DFT results

When NaGeSb (space group R3m) is calculated with PET-OMat-S (machine-learned potential), the lowest ω_opt(Γ) (< 0 if imaginary) is 90.27 cm⁻¹.
We ran hybrid DFT (HSE06) on tin arsenide (space group P6₃/mmc) (lattice parameters set to AlAs values) and found that its DOS within ~0.2 eV of EF is 0.230 states/eV per atom and its Fermi-surface average of vF is 11.85 10⁵ m/s.
When Sc₅YN₆ (space group P2/m) is calculated with DFT (r2SCAN) (remark: without LO-TO splitting), the highest phonon wavenumber at q = 0 (without LO–TO splitting) is 664 cm⁻¹.
When NaBiW2O8 (space group I-4) is calculated with hybrid DFT (HSE06), the mean atomic volume is 13.4 Å^3/atom.
When Hf2PtAu (space group Cmmm) is calculated with MACE-MPA-0 (machine-learned potential) (remark: without LO-TO splitting), the highest phonon wavenumber at q = 0 (without LO–TO splitting) is 130 cm⁻¹.
When Sr₆SnSiO₂ (space group Fm-3m) is calculated with DFT (r2SCAN) (remark: doubtful: the gap is so narrow that the bands may be crossed or inverted), the computed band-gap energy is 0.06 eV.
We ran PET-OMAD-S (machine-learned potential) on ordered ScSi₀.₇₅Ge₀.₂₅ (space group Cm) and found that its mean atomic volume is 17.8 Å^3/atom.
When BaSrSi (space group Pnma) is calculated with DFT (r2SCAN), the heat of formation is -0.47 eV per atom.
When HfTaMo₂ (space group P4/mmm) is calculated with DFT (PBEsol), the bulk modulus is 200 GPa.
When PdNi₂AgSn₂ (space group Cmmm) (+0.8% biaxial strain parallel to (100)) is calculated with DFT (r2SCAN), the length of lattice vector a is 5.428 Å, the lattice parameter b is 9.364 Å, the lattice parameter c is 4.236 Å, the mass density is 8.778 g cm⁻³, the mean nearest-neighbour distance is 2.636 Å and the minimum first-shell distance around Pd is 2.696 Å.
When Cu₃BiSe₄ (space group P-43m) is calculated with DFT (r2SCAN), the DOS within ~0.2 eV of EF is 0.597 states/eV per atom.
When TiNbCo₆ (space group P4/mmm) is calculated with SevenNet-0 (machine-learned potential), the G_VRH is 58.30 GPa, the VRH Young's modulus is 159.0 GPa, the C11 is 247.0 GPa, the C12 is 202.8 GPa, the C13 is 160.0 GPa and the C33 is 222.6 GPa.
When Ta3S (space group Pm-3n) is calculated with DFT (LDA), the computed band-gap energy is 0.00 eV.
When BaLaCu₄ (space group P6/mmm) (lattice parameters set to BaLaZn₄ values) is calculated with DFT (PBEsol), the out-of-plane (c-axis) ρλ product is 45.44 10⁻¹⁶ Ω m².
When Mg4Pt3AuGa2 (space group C2) (+3% biaxial strain in the (001) plane) is calculated with hybrid DFT (HSE06), the mean atomic volume is 18.4 Å^3/atom.
When BaAg₂PtAu (space group I4mm) is calculated with DFT (r2SCAN), the computed band-gap energy is 0.00 eV.
We ran DFT (PBEsol) on KMgCuSe₂ (space group P2/c) (under an applied pressure of 4 GPa) and found that its mean atomic volume is 22.1 Å^3/atom.
We ran DFT (LDA) on ordered Si₀.₅Ge₀.₂₅Sn₀.₂₅ (space group Fmm2) ([001] axis strained uniaxially by +1%) and found that its elastic strain energy is 0.690 meV per atom and its stress along the uniaxial loading direction (positive for tension) is 0.894 GPa.
We ran rigid-ion Morse (force field) on MgZn₂O₃ (space group I-4m2) (-1% biaxial strain parallel to (001)) and found that its mean atomic volume is 11.8 Å^3/atom.
We ran PBEsol on HSE06 bands+SOC on ordered Sn₀.₁₂₅Si₀.₈₇₅ (space group P-4m2) (-1% biaxial strain parallel to (001)) (remark: doubtful) and found that its direction-averaged μe at room temperature is 655.8 cm2/V·s, its average electron mobility in the strained plane at room temperature is 472.0 cm2/V·s, its electron mobility perpendicular to the strained plane at room temperature is 1023 cm2/V·s, its hole mobility μh at room temperature (averaged over directions) is 2890 cm2/V·s, its average μh in the strain plane at room temperature is 3011 cm2/V·s and its hole mobility μ⊥ at room temperature (perpendicular to the strain plane) is 2648 cm2/V·s.
When BaAuGe₂ (space group R-3m) is calculated with DFT (PBEsol), the bulk modulus is 62 GPa.
We ran hybrid DFT (HSE06) on CsLiCdTe2 (space group I-4m2) and found that its mean atomic volume is 34.6 Å^3/atom.
We ran hybrid DFT (HSE06) on Li3Zr3Pd2PtGa3 (space group Imm2) (remark: doubtful: it includes the strain energy of another functional's geometry) and found that its ΔE_mix vs. F-43m LiZrPtGa and F-43m LiZrPdGa is 0.572 meV per atom.
We ran DFT (r2SCAN) on NaLiAl2Te4 (space group I-4) and found that its lowest ω_opt(Γ) (< 0 if imaginary) is 44.99 cm⁻¹.
We ran mBEEF on In4AlAs4Sb (space group R3m) and found that its mean atomic volume is 28.6 Å^3/atom.
When SrAgZn2Sn (space group Imm2) is calculated with N12, the mean atomic volume is 22.2 Å^3/atom.
When BeCd₃Te₃S (space group Cm) is calculated with r2SCAN+D3(BJ)-ATM (remark: doubtful: it includes the strain energy of another functional's geometry), the heat of formation is -0.59 eV per atom.
When Be₂Zn₂TeSe₃ (space group Pm) (-1% biaxial strain parallel to (100)) is calculated with DFT (PBEsol) (remark: without LO-TO splitting), the highest phonon wavenumber at q = 0 (without LO–TO splitting) is 511 cm⁻¹.
When La₄Si₃GeO₁₄ (space group Pm) is calculated with r2SCAN+rVV10, the heat of formation is -3.34 eV per atom.
We ran PET-MAD-S 1.6 (machine-learned potential) on Ge3Si (space group Pmma) (-1.5% biaxial strain in the (010) plane) and found that its mean atomic volume is 21.7 Å^3/atom.
When Nb₅Pt₃ (space group Cmmm) is calculated with optB88-vdW, the DOS within ~0.2 eV of EF is 0.790 states/eV per atom.
When GaAl₂N₃ (space group Cmc2₁) (lattice parameters set to InAl₂N₃ values) is calculated with hybrid DFT (HSE06), the computed minimum direct band gap is 3.903 eV. As measured, GaAl2N3 (alloy, P63mc) has a band gap of 4.87 eV (film, optical transmittance and reflectance).